Simulation summary

| crystal | space group | system | method | remark | result | measured |
|---|---|---|---|---|---|---|
| gallium antimonide | P42/mnm | - | DFT-LDA | doubtful: the gap is so narrow that the bands may be crossed or inverted | calculated band gap 0.1 eV | GaSb (ZnS type, F-43m): band gap = 0.7 eV (298 K) |
| BeMg3SeTe3 | Pmm2 | - | r²SCAN-L | - | me* 0.28 m_0 | - |
| NaSrSb | F-43m | - | PBEsol+D3 | - | me* 0.18 m_0 | - |
| NiV | P21/m | -1.6% [010] uniaxial strain | HSE12s | - | volume per atom 11 A^3/atom | - |
| ordered SnPtS3.5Te0.5 | Cm | - | DFT (PBEsol) | - | me* 0.39 m_0 | - |
| tetragonal SrSnO3 | I4/mcm | - | HSE06 hybrid DFT | - | calculated band gap 3.5 eV | SrSnO3 (Pnma): band gap = 4.1 eV |
| 18R-zinc sulfide | - | - | r2SCAN meta-GGA | without LO-TO splitting | highest phonon wavenumber at q = 0 (without LO–TO splitting) 341 cm-1 | ZnS (F-43m): highest zone-centre phonon = 276.9 cm⁻¹ (inelastic neutron scattering at room temperature) |
| BaRh2As | R-3m | - | r2SCAN meta-GGA | - | density 7.804 g cm⁻³; avg. NN distance rNN 2.711 Å; a-axis lattice constant 4.292 Å; cell parameter along the c axis 16.73 Å; mean As-site bond distance (CN = 6) 2.525 Å | - |
| ordered LaInSi0.5Ge1.5 | P3m1 | - | MACE-MPA-0 (machine-learned potential) | - | volume per atom 25 A^3/atom | - |
| Ag2TeBr6 | R-3 | - | TM | doubtful | me* 0.90 m_0 | - |
| Na3AgBr3I | Pm-3m | - | HSE06 hybrid DFT | - | density 4.033 g cm⁻³; avg. NN distance rNN 3.035 Å; a-axis lattice constant 6.071 Å; average distance from Na to its 6 nearest neighbors 3.035 Å; average distance from Ag to its 6 nearest neighbors 3.035 Å | - |
| silicon tetrachloride | I-42m | - | DFT-LDA | - | formation energy -1.4 eV per atom | - |
| LuLaCdSiO6 | R3 | - | r2SCAN meta-GGA | - | frequency of the lowest Γ-point optical mode (negative values denote imaginary frequencies) 112.4 cm-1; ⟨ε∞⟩ 4.255; long-wavelength refractive index n∞ averaged over polarisation directions 2.063; ne − no -0.089 | - |
| AgFe2IO6 | R3 | - | HSE06 hybrid DFT | - | calculated band gap 3.3 eV | - |
| ZrSe | Cmcm | - | r2SCAN meta-GGA | - | formation energy -1.5 eV per atom | - |
| SnCs2Se3 | Cmcm | - | DFT (PBEsol) | - | formation energy -0.9 eV per atom | - |
| ordered Mg0.5Zn0.5SiO3 | I222 | - | SevenNet-0 (machine-learned potential) | - | formation energy -2.5 eV per atom | - |
| GaNi2Pd | P4/mmm | - | MACE-MPA-0 (machine-learned potential) | - | frequency of the lowest Γ-point optical mode (negative values denote imaginary frequencies) 114.6 cm-1 | - |
| Al2CuAgO4 | P-6m2 | - | PET-OMAD-S (machine-learned potential) | - | stiffness matrix element C44 26.68 GPa; ν_VRH 0.321 | - |
| Co2LuGe2 | Fmmm | - | HSEsol | - | volume per atom 15 A^3/atom | - |
| AgRbBr2 | P4/nmm | - | mBEEF | - | calculated lowest direct band-gap energy E_dir 2.908 eV | - |
| Ir7NiTa4 | C2/m | +2% (001) biaxial strain, out-of-plane dimension fixed | r²SCAN+rVV10+SOC | - | DOS near EF (about ±0.4 eV) 0.550 states/eV per atom; strain energy 26.01 meV/atom; average in-plane stress (tensile positive) 13.35 GPa | - |
| Y2AgAuTe | P-6m2 | at 1.5 GPa | TM | - | volume per atom 25 A^3/atom | - |
| SrAgBr6 | P-1 | - | HSE06 hybrid DFT | - | DOS near EF (about ±0.4 eV) 0.302 states/eV per atom | - |